compound & space group & case & method & remark & result & lab value \\
\hline
SrCuCrS3 & P21/m & neutral Cu interstitial, 24-atom cell & LC-ωPBE & doubtful & calculated maximum gap around the Fermi energy 3.685 eV & - \\
W$_5$V$_4$ & I4/mmm & - & v2-sregTM & - & calculated band gap 0.0 eV & - \\
LaSe2 & Pma2 & - & r2SCAN+rVV10 & - & calculated maximum gap around the Fermi energy 0.436 eV; calculated ε(lowest unoccupied) − ε(highest occupied) 0.436 eV & LaSe2 (P21/c): band gap 1.06 eV (film, optical transmission) \\
Al$_5$CuHf & P4/mmm & - & HSEsol & - & N(E) within ~0.4 eV of E$_F$ 0.364 states/eV per atom & - \\
BaInCrF6 & P3m1 & - & r2SCAN meta-GGA & - & largest single-site spin moment (m$_{max}$) 2.541 μ_B & - \\
Al$_2$WTa$_5$C$_4$ & P$\bar{3}$m1 & neutral antisite W on the Ta sublattice (W$_\text{Ta}$) (site 3 of 3), simulation box of 48 atoms & OFR2 & - & N(E) within ~0.4 eV of E$_F$ 0.337 states/eV per atom & - \\
NbTiGe(001) & I4/mmm & thickness t = 14.2 Å & PET-OMAD-S (machine-learned potential) & - & surface energy 1.4 J/m² & - \\
Ga$_2$PdRhLa & I$\bar{4}$m2 & Si substituting for Ga (Si$_\text{Ga}$), 1 of 10 replaced & r2SCAN+SOC & - & N(E) within ~0.4 eV of E$_F$ 0.595 states/eV per atom & - \\
MoWGeSi$_3$ & Cmcm & - & WC & - & N(E) within ~0.4 eV of E$_F$ 0.152 states/eV per atom & - \\
PbSn$_2$Nb$_3$Zr$_3$ & P$\bar{6}$2m & - & HSE06 hybrid DFT & - & N(E) within ~0.4 eV of E$_F$ 0.774 states/eV per atom & - \\
Ni$_5$Pd$_3$Ge$_4$ & Pm & - & SG4 & - & N(E) within ~0.4 eV of E$_F$ 0.507 states/eV per atom & - \\
Cu$_3$YMg$_3$ & - & slab cut parallel to the (0001) plane, approximately 9 Å thick, indexed in the ordered unit cell, with Zn on the outermost Mg sites & HSE06 hybrid DFT & - & work function 3.8 eV & - \\
ScTe3 & Cmcm & - & r2SCAN+D3(BJ) & - & calculated band gap 0.0 eV & - \\
SbGaSe$_2$Te & Pm & - & r2SCAN+D3(BJ) & - & calculated band gap 0.6 eV & - \\
Ru$_2$Mo$_3$Nb$_4$ & P$\bar{3}$m1 & - & PET-OMat-S (machine-learned potential) & - & minimum optical phonon frequency ω$_{min}$ at the Γ point (imaginary modes negative) 120.5 1/cm & - \\
RuCrMo$_2$N$_4$(10$\bar{1}$0) & P$\bar{3}$m1 & thickness t = 12.2 Å & DFT (PBEsol) & doubtful: the reference from which the result counts may be unsound & surface energy 1.8 J/m² & - \\